First-principles data

Crystal & Space group & Functional & High-frequency dielectric constant ε∞ (r2SCAN) & experimental value \\
\hline
orthorhombic lithium selenogallate & - & r2SCAN meta-GGA & 5.28 & - \\
orthorhombic Au₂O₇Se₂ & Pba2 & r2SCAN meta-GGA & 5.09 & - \\
orthorhombic HfIn₂O₅ & Pnma & r2SCAN meta-GGA & 4.52 & - \\
monoclinic Cd₂Mg₂TeSe₃ & C2 & r2SCAN meta-GGA & 5.41 & - \\
layered perovskite TiLaNaO₄ & - & r2SCAN meta-GGA & 4.22 & - \\
zircon-type lutetium vanadate & - & r2SCAN meta-GGA & 4.15 & - \\
monoclinic yttrium oxyorthogermanate & C2/c & r2SCAN meta-GGA & 3.46 & - \\
MgZnSiTe4 & I-4 & r2SCAN meta-GGA & 7.48 & - \\
zircon-type scandium orthovanadate & I4₁/amd & r2SCAN meta-GGA & 4.68 & - \\
orthorhombic Au₂SrSiSe₄ & C222₁ & r2SCAN meta-GGA & 7.55 & - \\
monoclinic GaSb₃O₆ & Cc & r2SCAN meta-GGA & 4.21 & - \\
trigonal Ga₂SeS & P-3m1 & r2SCAN meta-GGA & 6.29 & Ga2SeS (alloy, P63/mmc): electronic permittivity 6.21 (single-oscillator fit of optical refractive index) \\
tetragonal LaOF & P4/nmm & r2SCAN meta-GGA & 3.38 & - \\
triclinic Nb₁₄ZnLi₁₂O₄₂ & P1 & r2SCAN meta-GGA & 4.95 & - \\
ZnGeAsP & Cc & r2SCAN meta-GGA & 11.84 & - \\
orthorhombic CaB₂C₆ & Fmm2 & r2SCAN meta-GGA & 10.19 & - \\
LiMgBN2 & I-4m2 & r2SCAN meta-GGA & 2.99 & - \\
tetragonal GaInCuAgTe₄ & I-4 & r2SCAN meta-GGA & 11.02 & - \\
orthorhombic Y₂CaGe₄O₁₂ & Cmme & r2SCAN meta-GGA & 3.29 & - \\
Zn3TeSe2 & Cc & r2SCAN meta-GGA & 6.95 & - \\
orthorhombic MgCaSrAs₂ & Cmc2₁ & r2SCAN meta-GGA & 7.73 & - \\
SrCaP2 & P-62m & r2SCAN meta-GGA & 6.85 & - \\
rhombohedral BeZn₃S₄ & R3m & r2SCAN meta-GGA & 5.30 & - \\
monoclinic Sc₂CaTe₄ & P2/m & r2SCAN meta-GGA & 8.73 & - \\